Calculated properties

formula  space group  method  formation enthalpy [eV per atom]  experiment
K2CeP2O8  I4_1/amd, No. 141  RPBE  -2.44  -
Ta2Mn3O8  I4_1/a, No. 88  r²SCAN0  -2.73  -
YB4  P4/mbm, No. 127  BEEF-vdW  -0.60  formation enthalpy -261.7 kJ/mol (UB4 type, 298 K, reaction calorimetry with Pt)
lawrencite (FeCl2)  R-3m, No. 166  HSEsol  -1.29  formation enthalpy -342 kJ/mol (trigonal)
SnPtHf  F-43m, No. 216  DFT-PBE  -0.96  -
Cs5P5Se12  P-4, No. 81  BEEF-vdW  -0.64  -
TlTiO5P  Pna2_1, No. 33  BLYP  -2.42  -
orthorhombic GeS2  -  revPBE+D3  -0.34  GeS2 (P21/c): formation enthalpy -125 kJ/mol (at 298 K, by fluorine bomb calorimetry)
B2 AuY  -  DFT-PBEsol  -0.87  -
ThCr2Si2-type Pd2BaAs2  -  RPBE  -0.70  -
Al3Pt2  P-3m1, No. 164  r²SCAN+D4  -1.07  formation enthalpy -475 kJ/mol (quoted from the de Boer and Pretorius compilations)
ZnNa2Ge2Se6  I4/mcm, No. 140  vdW-DF2  -0.62  -
hauerite (MnS2)  Pa-3  PBE0  -0.78  formation enthalpy -223.8 kJ/mol, or -0.7732 eV/atom (hauserite, 298.15 K)
zero-dimensional perovskite Cs4PbBr6  R-3c  r²SCAN+D3  -1.81  -
3R-ZrCl2  R3m, No. 160  r²SCANh  -1.98  ZrCl2 (phase not stated): formation enthalpy -120 kcal/mol (single crystal, 298.15 K)
T1-Mo5Si3  -  r²SCAN0  -0.42  formation enthalpy -310.2 kJ/mol (298 K)
D88 Zr5Si3  -  rVV10  -0.74  formation enthalpy -576.1 kJ/mol, or -0.7464 eV/atom (hexagonal)
α-Bi2O3  -  DFT-PBEsol  -1.25  formation enthalpy -573.9 kJ/mol
antifluorite Mg2Sn  Fm-3m  optB88-vdW  -0.26  formation enthalpy -76.57 kJ/mol (antifluorite, 300 K)
Sn2Ta2O7  Fd-3m  PBE+D3  -2.24  -
orthorhombic OsB2  Pmmn  revPBE+D3  -0.25  -
α-MnSO4  -  PET-OMATPES (a learned potential that was trained on r²SCAN), at its own relaxed structure and not DFT's  -1.74  formation enthalpy -254.6 kcal/mol, or -1.8401 eV/atom (298 K, evaluated from literature data)
cubic CaF2  -  BEEF-vdW  -4.08  formation enthalpy -1215 kJ/mol (fluorite, 298 K)
inverse spinel Fe2MgO4  Imma, No. 74  r²SCAN+rVV10  -2.12  Fe2MgO4 (magnesioferrite, Fd-3m): formation enthalpy -1441.5 kJ/mol (298.15 K)